Computed values

[DFT (PBEsol)] CuAg2Co (space group No. 187): net magnetic moment μ = 0.4 Bohr magnetons per atom
[DFT (PBE)] NiCoPtFe (space group No. 47): atomic volume = 12 Å³ per atom
[DFT (PBE)] InSc2N3 (space group I4/mmm): K0 = 183 GPa
[DFT (PBE)] wurtzite InN (space group P63mc), at 3 GPa: atomic volume = 16 Å³ per atom [observed: InN (P63mc) at ambient pressure: volume = 15.39 Å³/atom (diffraction)]